DFT results

Formula & Space group & System & experiment & Method & Remark & Result \\
\hline
tetragonal NpAu$_{2}$Si$_{2}$ & I4/mmm & neutral Si monovacancy, 25-atom cell, chemical potentials of the pure elements & - & PBEsol+D3(BJ)-ATM & doubtful: it includes the strain energy of another functional's geometry & ΔE$_{f}$ 1.31 eV \\
Ba2Cu2HfS5 & C2/m & (010) surface, 7.8 Å film & - & vdW-DF-C09 & doubtful: it includes the strain energy of another functional's geometry & surface formation energy 0.80 J/m² \\
trigonal NbCrW$_{2}$Os$_{12}$ & P3m1 & - & - & DFT (LDA) & - & N(E) within ~0.4 eV of E$_{F}$ 0.860 states/eV per atom \\
HfS3 & P21/m & Cd substituting for S (site 3 of 3), 1 in 24 & - & HSE06+D3(BJ) & doubtful: a missing or small moment may come from starting with too little spin, or none & theoretical occupied-unoccupied gap 0.000 eV; total spin magnetic moment of the cell 0.000 Bohr magnetons; maximum local spin moment 0.000 Bohr magnetons \\
tetragonal Ni$_{6}$SnSe$_{2}$ & I4mm & (100) facet, 7.3 Å thin film & - & r2SCAN+rVV10 & - & work function 4.69 eV \\
WMo2Se4Te2 & Cm & sheet, 1 layer & - & r2SCAN+D3(BJ) & doubtful & E$_{vac}$ − E$_{CBM}$ 4.13 eV \\
monoclinic Ti$_{2}$TaW$_{2}$Mo$_{4}$ & C2/m & (100) facet, 12.7 Å thin film & - & DFT-HSE06 & - & N(E) within ~0.2 eV of E$_{F}$ 0.662 states/eV per atom \\
monoclinic Bi$_{2}$OS$_{2}$ & C2/m & free-standing 2D crystal, 1L & - & r2SCAN+rVV10 & - & valence band maximum below the vacuum level 5.53 eV \\
orthorhombic TaAsTe & Immm & - & - & DFT-PBEsol & without LO-TO splitting & highest-frequency Γ mode without LO–TO splitting 265 cm⁻¹ \\
rhombohedral PtSSe & R$\bar{3}$m & free-standing 2D crystal, 1L & - & MS1 & doubtful & E$_{vac}$ − E$_{CBM}$ 3.88 eV \\
Y4Sb3 & I-43d & Bi substituting for Sb, 1 in 12 & - & DFT-r2SCAN & - & N(E) within ~0.4 eV of E$_{F}$ 0.881 states/eV per atom \\
orthorhombic ordered GaP$_{0.125}$As$_{0.625}$Sb$_{0.25}$ & Pmm2 & Bi substituting for As (site 2 of 3), 1 out of 10 & - & MS1 & - & theoretical max. energy gap near E$_{F}$ 0.211 eV; theoretical occupied-unoccupied gap 0.211 eV \\
monoclinic ordered Hf$_{0.5}$Zr$_{0.5}$SnS$_{4}$ & C2/m & Br substituting for S (next to 1 Hf, 1 Sn and 1 Zr), 1 out of 32 & - & DFT-HSE06 & - & theoretical max. energy gap near E$_{F}$ 1.224 eV; theoretical occupied-unoccupied gap 0.000 eV \\
monoclinic LaYNi$_{2}$O$_{5}$ & Pm & - & - & r2SCAN+rVV10 & - & volume per atom 12.2 Å³ per atom \\
tetragonal Rh$_{3}$CoGa$_{4}$ & P4/mmm & neutral Rh monovacancy (14-fold site), 32-atom cell, chemical potentials of the pure elements & - & DFT-PBEsol & - & ΔE$_{f}$ 1.49 eV \\
Nb15In & Pm-3m & neutral In-on-Nb antisite (site 2 of 4), 32-atom cell, In-rich & - & MACE-MPA-0 (machine-learned potential) & - & ΔE$_{f}$ 0.03 eV \\
tetragonal ordered Ge$_{0.375}$Si$_{0.625}$ & I$\bar{4}$2m & - & - & SevenNet-l3i5 (machine-learned potential) & - & formation enthalpy 0.01 eV/atom \\
Mg3HgSe4 & P-43m & - & - & PET-OMat-S (machine-learned potential) & - & formation enthalpy -0.98 eV/atom \\
triclinic RbCrCl$_{3}$ & P$\bar{1}$ & neutral Cl self-interstitial, supercell of 30 atoms & - & HISS & not the ground state & total spin magnetic moment of the cell 23 Bohr magnetons; maximum local spin moment 3.609 Bohr magnetons \\
monoclinic PdCoNiAuIn$_{6}$ & Pm & - & - & DFT-PBEsol & - & spectral reflectance at 589 nm 58.65 %; index of refraction n for 589 nm light 3.549; extinction coefficient at 589 nm 3.693; index of refraction n for 193 nm light 0.936; extinction coefficient at 193 nm 2.025 \\
BaCa & P4/nmm & (100) surface, 14.0 Å film & - & DFT-PBEsol & - & N(E) within ~0.2 eV of E$_{F}$ 1.439 states/eV per atom \\
monoclinic TlPO$_{3}$ & P2$_{1}$/c & - & a = 6.304 Å (single crystal, 296 K, single-crystal X-ray diffraction, on the paper's own axes) & DFT-HSE06 & - & a 6.486 Å; cell length b 4.335 Å; c 13.39 Å \\
C14 Nb$_{2}$Ni$_{3}$Si & - & (10$\bar{1}$0) facet, 4.2 Å thin film & - & vdW-DF3-opt2 & - & N(E) within ~0.2 eV of E$_{F}$ 1.372 states/eV per atom \\
monoclinic NbSnPt$_{2}$S$_{8}$ & C2/m & neutral Sn antisite on the Pt site, 24-atom cell, chemical potentials of the pure elements & - & DFT-r2SCAN & doubtful: it includes the strain energy of another functional's geometry & ΔE$_{f}$ -0.16 eV \\
HfAgZn & - & (11-20) film, about 9 Å thick, with Au for the outermost Ag & - & DFT-r2SCAN & - & N(E) within ~0.2 eV of E$_{F}$ 0.881 states/eV per atom \\
orthorhombic Sc$_{4}$Ni$_{8}$Pt$_{8}$Zn$_{3}$Au & Fmm2 & - & - & DFT-PBEsol & - & formation enthalpy -0.60 eV/atom \\
tetragonal ordered Cs$_{0.5}$K$_{0.5}$NaTe & P4mm & neutral Na monovacancy, supercell of 24 atoms & - & LAK & doubtful & total spin magnetic moment of the cell 1 Bohr magnetons \\
hexagonal W$_{4}$Mo$_{3}$C$_{7}$ & P$\bar{6}$m2 & - & - & r2SCAN+SOC & - & N(E) within ~0.4 eV of E$_{F}$ 0.176 states/eV per atom \\
stannite Cu$_{2}$CdSnSe$_{4}$ & - & N substituting for Se, 1 out of 16 & - & DFT-PBEsol & - & ΔE$_{sub}$ 2.10 eV \\
rhombohedral Li$_{2}$HfTeO$_{6}$ & R3 & N substituting for O (4-fold site), 1 out of 24 & - & DFT-PBEsol & - & total spin magnetic moment of the cell 1 Bohr magnetons; maximum local spin moment 0.649 Bohr magnetons \\
orthorhombic Y$_{2}$Ni$_{2}$Sn & Immm & (010) facet, 8.3 Å thin film & - & r2SCAN+rVV10 & - & N(E) within ~0.2 eV of E$_{F}$ 0.800 states/eV per atom \\
triclinic AlGa$_{2}$Se$_{3}$ & P$\bar{1}$ & - & - & rVV10 & doubtful: it relaxed to a cell whose proportions differ from the given one's by over 8% & theoretical E$_{gap}$ 0.61 eV \\